CuBTeSe (Cc) / SevenNet-l3i5 (machine-learned potential) / volume per atom: 19.4 Å³/atom
Mg2ZnO3 (P3m1), at 3 GPa / rigid-ion Morse (force field) / volume per atom: 11.6 Å³/atom
InAl3PAs3 (P3m1) / PET-MAD-S 1.6 (machine-learned potential) / volume per atom: 23.6 Å³/atom
CsKMnF2Cl4 (I-4m2) / PBEsol+U / volume per atom: 24.5 Å³/atom
WIr5 (Cmmm) / GGA-PBEsol / volume per atom: 14.3 Å³/atom
GaGeP (P3m1) / Hartree-Fock+SOC / volume per atom: 22.2 Å³/atom
Mg2YIn5O2 (I4/mmm) / GGA-PBEsol / volume per atom: 22.4 Å³/atom
anatase-type ZrO2, at a pressure of 8 GPa / GGA-PBEsol / volume per atom: 13.6 Å³/atom [measured: ZrO2 (P21/c) at ambient pressure: volume = 11.73 Å³/atom (298 K, diffraction)]
GaBr2I (P-1), at a pressure of 2 GPa / PET-OMat-S+D3(BJ) (machine-learned potential) / volume per atom: 30.5 Å³/atom
Si2TeS3 (Cm) / PET-OMat-S+D3(BJ) (machine-learned potential) / volume per atom: 26.8 Å³/atom
MgHg2S3 (Immm) / DFT-LDA / volume per atom: 19.1 Å³/atom
Sr2CaPbS4 (P2/m) / PET-OMAD-S (machine-learned potential) / volume per atom: 25.4 Å³/atom
Zr3AuAl3Si2 (P-62m) / GGA-PBEsol / volume per atom: 17.1 Å³/atom
Y2AgCu (P4/mmm) / HSE06 hybrid DFT / volume per atom: 22.9 Å³/atom
Rh5Cd (P4/mmm) / HSE06 hybrid DFT / volume per atom: 14.4 Å³/atom
MgCu2Al3 (P4/mmm) / r2SCAN meta-GGA / volume per atom: 14.8 Å³/atom